Experimentally, MgK2C2O6 (R-3m) has a density of 2.671 g/cm³ (single crystal) and a = 5.154, c = 17.288 Å (single crystal, synchrotron single-crystal XRD). MgK2C2O6 (R-3m, #166) was studied in r2SCAN, where its density equals 2.811 g/cm³, its mean distance to the nearest neighbour equals 1.627 Å, its lattice constant a equals 5.157 Å, its lattice constant c equals 17.13 Å and its mean distance from the Mg site to its 6 nearest neighbours equals 2.085 Å. Experiment gives unstrained TiN (NaCl type, Fm-3m) a resistivity of 22 μΩ cm. Experiment gives unstrained TiN (face-centred cubic, Fm-3m) a resistivity of 25 μΩ cm (298 K). Within PBEsol, rock-salt TiN (Fm-3m, #225) (+3.6% uniaxial strain along [001]) is found to have a resistivity from phonons at 300 K (in the basal plane) of 14.96 μΩ cm, a resistivity from phonons at 300 K (along c) of 26.41 μΩ cm, an electron-phonon coupling constant λ of 0.812 and an electrons' mean free path at 300 K of 3.622 nm.